Mg15Hf48SnN16 (magnesium hafnium tin nitride) (space group Fmm2, No. 42) by r²SCAN -> shear modulus G 79 GPa, Young's modulus 195 GPa
Bi3 S6 Te1(10-2) slab (space group P21/m, No. 11) by DFT-LDA -> electron work function 4.79 eV
inverse perovskite Sc3AlN, face: (1 0 0) by r²SCAN -> E_surf of the energetically most favourable (100) termination 1.30 J m⁻², work function of the most stable (100) termination 3.37 eV
Fe7 In1 O32 P8 (space group P1, No. 1) by r²SCAN+U -> shear modulus G 12 GPa, Young's modulus 24 GPa
Ba2SrTi2O7 (barium strontium titanium oxide) (space group I4/mmm, No. 139) by time-dependent r²SCAN -> position of the main maximum of −Im(1/ε) in TD-DFT 29.5 eV
Al2 Ge1 Mg1 N4 (space group I-42m, No. 121) by a search for surface states (r²SCAN) (remark: may differ on a face or cut of like energy) -> calculated extent of unoccupied surface states into the band gap 0.72 eV, calculated extent of occupied surface states into the band gap 0.65 eV, calculated total extent of surface states into the band gap 1.37 eV
Hf24AlGe15 (hafnium aluminum germanide) (space group Imm2, No. 44) by r²SCAN -> compression modulus 140 GPa
ScRh4In3 (space group I4/mmm), (114) surface by DFT-LDA -> surface energy γ 1.61 J m⁻²
ilmenite-type LiNbO3 (space group R-3) by r²SCAN -> mass per unit volume 4.40 g/cm^3, decomposition energy (negative if stable) 30 meV per atom, cohesive energy E_c 6.06 eV atom⁻¹; vs experiment: LiNbO3 (trigonal, R3c): density = 4.64 g/cm³ (X-ray density)
intermetallic K2AuGa (space group R3m, No. 160) by r²SCAN+rVV10 -> mass per unit volume 3.72 g/cm^3, decomposition energy (negative if stable) 48 meV per atom, cohesive energy E_c 2.37 eV atom⁻¹, density of states at the Fermi level 0.60 per eV per atom
Nb5Mo (space group P4/mmm) by r²SCAN+rVV10 -> calculated band gap E_g 0.00 eV
CsHg4Ga5Se12 (cesium mercury gallium selenide) (space group P1, No. 1) by r²SCAN+rVV10 -> average volume per atom 26.9 Å^3/atom
CuPt-ordered GaAlAs2 (space group R3m), (11-20) surface by r²SCAN -> surface energy γ 0.78 J m⁻²
Li2SrTa2O7 (lithium strontium tantalum oxide) (space group I4/mmm, No. 139) by G0W0 with spin-orbit coupling -> calculated band gap E_g 4.24 eV; vs experiment: band gap = 3.9 eV (powder, diffuse reflectance)
Ge1 Te4 Zr1 (space group Cmc21, No. 36) by r²SCAN+rVV10 -> shear modulus G 20 GPa, Young's modulus 49 GPa
intermetallic Sr2Rh3Zn(01-12) slab (space group R-3m, No. 166) by r²SCAN -> surface energy γ 1.09 J m⁻²